First-principles data

Within SevenNet-0 (machine-learned potential), PdCo (space group P3m1) (biaxial ε$_∥$ = +1%, (11-20) plane) is found to have a V/N of 13.7 Å³ per atom.
SnIn$_3$Au$_2$ (space group R3m) was studied in PET-OMAD-S (machine-learned potential), where its V/N equals 23.6 Å³ per atom.
Mn3Se2 (space group P4mm) was studied in MACE-MPA-0 (machine-learned potential), where its V/N equals 17.0 Å³ per atom.
Within PBEsol, calcite-type LuBO$_3$ (biaxial ε$_∥$ = +1%, (0001) plane) is found to have a V/N of 11.3 Å³ per atom. In the lab, unstrained LuBO3 (R-3c) shows a volume of 11.31 Å³/atom (diffraction).
Mg$_3$HgS$_2$Se$_2$ (space group P3m1) (biaxial ε$_∥$ = -2%, (11-20) plane) was studied in r²SCAN, where its V/N equals 24.8 Å³ per atom.
Ni$_2$K$_2$O$_3$F$_2$ (space group C2/m) was studied in PBE+U, where its V/N equals 17.2 Å³ per atom.
ordered Sn$_{0.25}$Ge$_{0.375}$Si$_{0.375}$ (space group Cm) (+1.6% [001] uniaxial strain) was studied in r²SCAN, where its V/N equals 24.7 Å³ per atom.
Within PBEsol, HfNbTi2O8 (space group Cm) is found to have a V/N of 12.9 Å³ per atom.
Within MACE-MPA-0 (machine-learned potential), Mg2GeO2S2 (space group Cm) (-1.2% biaxial strain in the (001) plane) is found to have a V/N of 15.4 Å³ per atom.
Within PBEsol, SnCs$_2$Cl$_6$ (space group Fm-3m) (under 1 GPa) is found to have a V/N of 28.7 Å³ per atom. As measured, SnCs2Cl6 (Fm-3m) at ambient pressure has a volume of 30.97 Å³/atom (diffraction).
Within MACE-MPA-0 (machine-learned potential), Pt$_7$Si$_4$ (space group Imm2) (under 4 GPa) is found to have a V/N of 14.7 Å³ per atom.
Within CHGNet 0.3.0 (machine-learned potential), barium monoferrite (Fe$_2$BaS$_4$) is found to have a V/N of 21.0 Å³ per atom.
Within PBE, BiBeLi (space group P6$_3$/mmc) is found to have a V/N of 21.2 Å³ per atom.
rock-salt ZrN (space group Fm-3m) (+1.5% uniaxial strain along [001]) was studied in r²SCAN, where its V/N equals 12.2 Å³ per atom. In the lab, unstrained ZrN (Fm-3m) shows a volume of 11.99 Å³/atom (diffraction).
ordered Ge$_{2.5}$Si$_{0.5}$N$_4$ (space group F-43m) was studied in PET-MAD-S 1.6 (machine-learned potential), where its V/N equals 9.6 Å³ per atom.
Within LDA, Pb2ZrRuO6 (space group P4/mmm) is found to have a V/N of 12.8 Å³ per atom.
Mn$_3$Sr$_4$F$_{14}$ (space group P-62m) was studied in PBE+U, where its V/N equals 14.5 Å³ per atom.
Pb3HfTi2S9 (space group Cmmm) was studied in PBEsol, where its V/N equals 22.4 Å³ per atom.
Within PET-OMAD-S (machine-learned potential), zinc-blende GaAs (space group F-43m) is found to have a V/N of 22.7 Å³ per atom. When it is measured, the volume is 22.59 Å³/atom (diffraction).
SnSiO4 (space group P2) (-0.8% biaxial strain in the (100) plane) was studied in MACE-MPA-0 (machine-learned potential), where its V/N equals 14.6 Å³ per atom.
zuktamrurite (FeP$_2$) (biaxial ε$_∥$ = +1.5%, (001) plane) was studied in PBEsol, where its V/N equals 12.6 Å³ per atom.
SnMgSTe (space group R3m) was studied in r²SCAN+rVV10, where its V/N equals 25.5 Å³ per atom.
Within PET-OMAD-S (machine-learned potential), HfTiCN (space group R3m) (+3% [0001] uniaxial strain) is found to have a V/N of 10.9 Å³ per atom.
Within MACE-MPA-0+D3(BJ) (machine-learned potential), SnZrO$_4$ (space group C2) (biaxial ε$_∥$ = +1%, (001) plane) is found to have a V/N of 23.4 Å³ per atom.